1. B1 TaC: GGA-PBE calculated electronic band gap 0.00 eV
2. Fe3Co8Si5 (Pm-3m): GGA-PBE formation energy -0.38 eV per atom
3. Cu (I4/mmm): RPBE mean density of states in a window of roughly ±0.2 eV centred on E_F 0.300 states/eV per atom, mean Fermi speed 10.88 10⁵ m/s
4. orthorhombic La2IrSn4 (Amm2, orthorhombic), +2% biaxial strain in the (010) plane: GGA-PBE mean density of states in a window of roughly ±0.2 eV centred on E_F 0.566 states/eV per atom, strain energy E_s 7.038 meV per atom, mean biaxial stress (tension positive) 2.045 GPa
5. trigonal ordered AlAs0.75Sb0.25 (P3m1, trigonal): SevenNet-l3i5+D3(BJ) (machine-learned potential) formation energy -0.32 eV per atom
6. trigonal AlNO4 (P3_221, trigonal): GGA-PBE lattice parameter along the a axis 4.490 Å, unit-cell parameter c 10.56 Å, mass per unit volume 2.836 g/cm3, average nearest-neighbor distance ⟨d_NN⟩ 1.449 Å
7. Ta5VC6 (C2/m): optB88-vdW mean density of states in a window of roughly ±0.4 eV centred on E_F 0.392 states/eV per atom
8. tetragonal AgZn2InSe4 (I-42m, tetragonal): PET-OMAD-S (machine-learned potential) formation energy -0.51 eV per atom
9. FeB-type TiSi (Pnma, orthorhombic), -1.5% uniaxial strain along [010]: MACE-MPA-0 (machine-learned potential) V/N 14.6 Å³ per atom
10. hexagonal Ge2Sb2Te5: rev-vdW-DF2 V/N 30.1 Å³ per atom
11. rhombohedral ordered Ge0.125Si0.875 (R3m, rhombohedral), +1.6% biaxial strain in the (0001) plane: PET-OMat-S (machine-learned potential) strain energy E_s 6.571 meV per atom, mean biaxial stress (tension positive) 3.072 GPa
12. trigonal ordered Cd0.5Hg0.5Se (P3m1, trigonal), +1% biaxial strain in the (0001) plane: PET-MAD-S 1.6 (machine-learned potential) V/N 29.7 Å³ per atom
13. rhombohedral ordered MgSn0.5Ge0.5O3 (R3, rhombohedral): GGA-PBE (remark: doubtful) hole effective mass (harmonic mean over directions) 2.248 m₀
14. orthorhombic RhCoCuNi (Pmm2, orthorhombic), Pmm2 order with 50% unlike pairs: r²SCAN net spin moment 0.96 μB per atom
15. cubic Ni (Fm-3m, cubic): SevenNet-l3i5 (machine-learned potential) G_Hill 85.90 GPa, Young's modulus E in the Hill approximation 227.6 GPa, elastic tensor component C11 282.9 GPa, elastic tensor component C12 183.3 GPa, elastic tensor component C44 123.8 GPa, Poisson's ratio ν_H in the Hill approximation 0.325; vs observed: shear modulus = 80 GPa, Young's modulus = 210 GPa (fcc), C11 = 245 GPa (single crystal, 300 K), C12 = 150 GPa (fcc, single crystal), C44 = 124 GPa (single crystal, resonant frequency in saturating field), Poisson's ratio = 0.3 (fcc, 298 K)
16. monoclinic HfS3 (P2_1/m, monoclinic), +3% biaxial strain in the (001) plane: r2SCAN+rVV10 strain energy E_s 16.93 meV per atom, mean biaxial stress (tension positive) 4.305 GPa